First-principles data

With AM05, we obtain for chalcopyrite ZnSnP2 (space group I-42d) (remark: without LO-TO splitting) a highest Γ-point phonon frequency of 349 cm^-1.
Calculations on w-InN with HSE06 (remark: without LO-TO splitting) yield a highest Γ-point phonon frequency of 590 cm^-1. Experiment gives InN (F-43m) a highest zone-centre phonon of 457 cm⁻¹ (film, Raman scattering).